Computed values

With PET-OMAD-S (machine-learned potential), we obtain for Hf8Mo4CN3 (P-3m1) a volume of 15.2 Å³/atom. Calculations on wolframite-type FeWO4 with r2SCAN+rVV10 yield a density of states within about 0.4 eV of the Fermi level of 0.407 states/eV per atom, a spin polarisation near the Fermi level of -99.38 % and a largest spin moment on one atom of 3.715 μB. Experimentally, FeWO4 (P2/c) has an ordered moment of 4.75 μB (for Fe, at 30 K, by neutron diffraction, on a powder). Calculations on rhombohedral GeSc2S2Te2 (R3m, #160) with vdW-DF-cx yield a hole mass (harmonic mean over directions) of 0.285 m_e. With DFT-LDA, we obtain for K2TaBiO6 (P4/mmm) (remark: doubtful: it includes the strain energy of another functional's geometry) a formation energy of -2.19 eV/atom. Calculations on cubic BaRuO3 (+2% uniaxial strain along [111]) with revPBE yield a spin polarisation near the Fermi level of -1.38 %. Calculations on rhombohedral ordered Ge0.2Si0.8 (R3m, #160) (-0.75% biaxial strain in the (0001) plane) with GFN1-xTB (tight binding) yield an electron effective mass of 0.35 m_e. With r2SCAN meta-GGA, we obtain for tetragonal CuInO2 (P4mm, #99) a formation energy of -0.84 eV/atom. Calculations on paraelectric LiTaO3 (+2% uniaxial strain along [0001]) with CHGNet 0.3.0 (machine-learned potential) yield an energy relative to the unstrained cell of 2.156 meV/atom and a uniaxial stress, positive in tension of 3.180 GPa. With r2SCAN meta-GGA, we obtain for rhombohedral Cr2Te3 (R-3, #148) a largest spin moment on one atom of 2.930 μB. In experiments on Cr2Te3 (P-31c), the ordered moment is 2.78 μB (for Cr, the largest of three Cr sites, by neutron scattering, on a single crystal). Calculations on orthorhombic ordered Ta0.2Nb0.8C (Amm2, #38) with r2SCAN meta-GGA yield a volume of 11.6 Å³/atom. With GGA-PBE, we obtain for Sr2ZrTiO6 (P4/mmm) a shear modulus (Hill average) of 97.52 GPa, a Young's modulus (Hill average) of 243.2 GPa, an elastic constant C11 of 288.6 GPa, an elastic constant C12 of 110.7 GPa and an elastic constant C13 of 83.90 GPa. Calculations on orthorhombic ZrTi2Zn2Sn2 (Fmmm, #69) with PET-MAD-S 1.6 (machine-learned potential) yield a lowest optical phonon at the zone centre (negative if imaginary) of 75.70 cm⁻¹. With GGA-PBEsol, we obtain for Ta2NbWCo12 (I4/mmm) (+1.6% biaxial strain in the (001) plane, other dimensions held) a mean distance to the nearest neighbour of 2.537 Å, a shortest distance from Ta to its first shell of neighbours of 2.559 Å and a longest distance from Ta to its first shell of neighbours of 2.578 Å. Calculations on wolframite-type ScTaO4 (P2/c, #13) with GGA-PBEsol yield a volume of 11.5 Å³/atom. With SevenNet-l3i5 (machine-learned potential), we obtain for tetragonal ordered Rb1.5K1.5AuO (P-4m2, #115) (+2.4% uniaxial strain along [110], other dimensions held) an energy relative to the unstrained cell of 1.724 meV/atom and a uniaxial stress, positive in tension of 0.693 GPa. Calculations on TaTiW2 (P2/m) with AM05 yield a density of states within about 0.2 eV of the Fermi level of 1.139 states/eV per atom and a mean Fermi velocity of 3.902 10⁵ m/s.